DFT results

r²SCAN shifted to the HSE06 gap + spin-orbit coupling run on SrSn5Se6 (space group C2/m) finished: refractive index at long wavelengths = 4.79, electronic permittivity = 22.9, refractive index at 589 nm = 4.71, birefringence at long wavelengths = 0.337, birefringence at 589 nm = 0.540, onset of direct absorption at 1 per μm = 0.65 eV
r²SCAN shifted to the HSE06 gap + spin-orbit coupling run on Y₂Te₃ (yttrium(III) telluride) (space group R3̄, No. 148) finished: refractive index at long wavelengths = 2.81, electronic permittivity = 7.88, refractive index at 589 nm = 3.54, birefringence at long wavelengths = 0.031, birefringence at 589 nm = 0.024, onset of direct absorption at 1 per μm = 1.69 eV
r²SCAN shifted to the HSE06 gap run on NaLi2Mg2SbO6 (space group C2/m) finished: refractive index at long wavelengths = 1.73, electronic permittivity = 2.99, refractive index at 589 nm = 1.75, birefringence at long wavelengths = 0.036, birefringence at 589 nm = 0.038, Abbe number = 51
r²SCAN shifted to the HSE06 gap run on PuPtPb₂O₆ (space group C2/m, No. 12) finished: refractive index at long wavelengths = 2.86, electronic permittivity = 8.16, refractive index at 589 nm = 3.17, birefringence at long wavelengths = 0.101, birefringence at 589 nm = 0.649, onset of direct absorption at 1 per μm = 1.50 eV
r²SCAN+rVV10 shifted to the HSE06 gap run on C₂₄H₁₆O₄ (space group C2, No. 5) finished: refractive index at long wavelengths = 1.88, electronic permittivity = 3.54, refractive index at 589 nm = 1.95, birefringence at long wavelengths = 0.444, birefringence at 589 nm = 0.524, Abbe number = 17
r²SCAN+rVV10 shifted to the HSE06 gap run on C₁₃H₁₀CdCl₂N₆ (space group P1̄, No. 2) finished: refractive index at long wavelengths = 1.83, electronic permittivity = 3.37, refractive index at 589 nm = 1.89, birefringence at long wavelengths = 0.409, birefringence at 589 nm = 0.463, Abbe number = 18
r²SCAN+rVV10 shifted to the HSE06 gap run on C₁₂H₈Cl₂N₂O₄S (space group P1̄, No. 2) finished: refractive index at long wavelengths = 1.79, electronic permittivity = 3.20, refractive index at 589 nm = 1.84, birefringence at long wavelengths = 0.181, birefringence at 589 nm = 0.200, Abbe number = 20
r²SCAN+rVV10 shifted to the HSE06 gap run on LiH₄IO₆·H₂O (space group P1̄, No. 2) finished: refractive index at long wavelengths = 1.67, electronic permittivity = 2.78, refractive index at 589 nm = 1.69, birefringence at long wavelengths = 0.098, birefringence at 589 nm = 0.099, Abbe number = 50
r²SCAN shifted to the HSE06 gap run on NpSc₃Na₄Se₈ (space group R3̄m, No. 166) finished: refractive index at long wavelengths = 2.48, electronic permittivity = 6.14, refractive index at 589 nm = 2.78, birefringence at long wavelengths = 0.314, birefringence at 589 nm = 0.517, onset of direct absorption at 1 per μm = 1.70 eV
r²SCAN+U shifted to the HSE06 gap run on Ti₄MnNiZnMgO₁₂ (space group P1, No. 1) finished: refractive index at long wavelengths = 2.20, electronic permittivity = 4.84, refractive index at 589 nm = 2.28, birefringence at long wavelengths = 0.136, birefringence at 589 nm = 0.152, Abbe number = 19
r²SCAN shifted to the HSE06 gap run on TiP₄O₁₂ (space group C2/c, No. 15) finished: refractive index at long wavelengths = 1.71, electronic permittivity = 2.93, refractive index at 589 nm = 1.75, birefringence at long wavelengths = 0.088, birefringence at 589 nm = 0.108, Abbe number = 28
r²SCAN shifted to the HSE06 gap run on magnesium metasilicate post-perovskite (space group Cmcm, No. 63) finished: refractive index at long wavelengths = 1.75, electronic permittivity = 3.05, refractive index at 589 nm = 1.76, birefringence at long wavelengths = 0.032, birefringence at 589 nm = 0.032, Abbe number = 92; vs experiment: MgSiO3 (Pbca): electronic permittivity = 2.69 (along b, 60 K, polarised infrared reflectance); MgSiO3 (enstatite): refractive index = 1.66 (at 589 nm, single listed value); MgSiO3 (enstatite, Pbca): size of the birefringence = 0.01 (at 589 nm)
r²SCAN shifted to the HSE06 gap run on MoNaO₃F (space group P2₁/m, No. 11) finished: refractive index at long wavelengths = 1.91, electronic permittivity = 3.66, refractive index at 589 nm = 1.96, birefringence at long wavelengths = 0.169, birefringence at 589 nm = 0.187, Abbe number = 25
r²SCAN shifted to the HSE06 gap run on Mg3CrH8 (space group P212121) finished: refractive index at long wavelengths = 2.19, electronic permittivity = 4.79, refractive index at 589 nm = 2.28, birefringence at long wavelengths = 0.045, birefringence at 589 nm = 0.057, Abbe number = 16
r²SCAN+rVV10 shifted to the HSE06 gap run on Rb2Y2TiSe6 (space group C2/m) finished: refractive index at long wavelengths = 2.48, electronic permittivity = 6.15, refractive index at 589 nm = 3.22, birefringence at long wavelengths = 0.287, birefringence at 589 nm = 0.964, onset of direct absorption at 1 per μm = 1.97 eV
r²SCAN+rVV10 shifted to the HSE06 gap run on ordered W₀.₂₅Mo₀.₇₅SeS (space group P3m1, No. 156) finished: refractive index at long wavelengths = 3.54, electronic permittivity = 12.5, refractive index at 589 nm = 4.51, birefringence at long wavelengths = 0.770, birefringence at 589 nm = 1.695, onset of direct absorption at 1 per μm = 1.85 eV